W₃GeSi₅ in Fmm2, #42 | LDA (remark: doubtful: it includes the strain energy of another functional's geometry) | E_f: -0.35 eV atom⁻¹
potassium lanthanum palladium oxide KLaPdO₃ in C2/m, #12 | revPBE (remark: doubtful: it includes the strain energy of another functional's geometry) | E_f: -1.84 eV atom⁻¹
D0a Ni₃Nb | optB86b-vdW (remark: doubtful: it includes the strain energy of another functional's geometry) | E_f: -0.30 eV atom⁻¹ [expt.: formation enthalpy -130 kJ/mol, or -0.33 eV per atom (give or take 0.049, by calorimetry)]
Pr-Sc-Ag-Zn compound PrScAgZn in P4mm, #99 | r2SCAN (remark: doubtful: it includes the strain energy of another functional's geometry) | E_f: -0.34 eV atom⁻¹